First-principles data

| formula | symmetry | system | measured | functional | remark | result |
|---|---|---|---|---|---|---|
| cubic Sc4CdZnO8 | #216 | V_Sc^{0}, 28-atom supercell | - | AM05+U | - | calculated widest band gap in the vicinity of the Fermi level 2.873 eV; calculated energy separation between the highest filled and lowest empty states 0.000 eV |
| In3Ga4AlSb8 | Cm | - | - | HSE06 | - | calculated widest band gap in the vicinity of the Fermi level 0.299 eV; calculated energy separation between the highest filled and lowest empty states 0.299 eV |
| Fr2PtTe2 | Immm | neutral Pt vacancy, 35-atom cell | - | r2SCAN+rVV10 | - | calculated widest band gap in the vicinity of the Fermi level 0.528 eV; calculated energy separation between the highest filled and lowest empty states 0.155 eV |
| rhombohedral Ca3UO6 | #148 | Cu_Ca, 1 in every 12 substituted | - | HISS | doubtful | calculated widest band gap in the vicinity of the Fermi level 4.442 eV |
| monoclinic Ba2Cu2SSe2 | #12 | Se_S^{0}, 28-atom supercell | - | CAM-B3LYP | - | calculated widest band gap in the vicinity of the Fermi level 4.723 eV; calculated energy separation between the highest filled and lowest empty states 4.723 eV |
| rhombohedral YbBO3 | #167 | V_B^{0}, 40-atom supercell | - | r²SCAN | 4f levels left out; 4f moments left out | calculated widest band gap in the vicinity of the Fermi level 4.265 eV; calculated energy separation between the highest filled and lowest empty states 0.662 eV |
| hexagonal In2AlAs3 | #186 | In_i^{0}, 36-atom supercell | - | HSE06 | - | calculated widest band gap in the vicinity of the Fermi level 0.630 eV; calculated energy separation between the highest filled and lowest empty states 0.000 eV |
| orthorhombic AgSbS2 | #62 | Pb_Sb, 1 in every 8 substituted | undoped AgSbS2 (phase not stated): band gap = 1.72 eV | r²SCAN | - | calculated widest band gap in the vicinity of the Fermi level 1.340 eV; calculated energy separation between the highest filled and lowest empty states 0.000 eV |
| monoclinic Ge5Si | #4 | N_Ge (site 2 of 5), 1 in every 20 substituted | - | r²SCAN | - | calculated widest band gap in the vicinity of the Fermi level 0.458 eV; calculated energy separation between the highest filled and lowest empty states 0.000 eV |
| HfS3 | P21/m | Pd substituting for Hf, 1 in 8 | undoped HfS3 (monoclinic P2_1/m, P21/m): band gap = 2.45 eV (single crystal, UV-VIS absorption) | HSE06+D3(BJ) | doubtful | calculated widest band gap in the vicinity of the Fermi level 0.976 eV |
| tetragonal MgC2 | #136 | - | - | HSE06 | - | calculated widest band gap in the vicinity of the Fermi level 3.771 eV; calculated energy separation between the highest filled and lowest empty states 3.771 eV |
| spinel Sc2MnS4 | - | Mn_Sc^{0}, 28-atom supercell | - | HISS | not the ground state | calculated widest band gap in the vicinity of the Fermi level 1.620 eV; calculated energy separation between the highest filled and lowest empty states 0.149 eV; net spin magnetization integrated over the cell 24 Bohr magnetons; highest spin magnetic moment among all atomic sites 4.541 Bohr magnetons |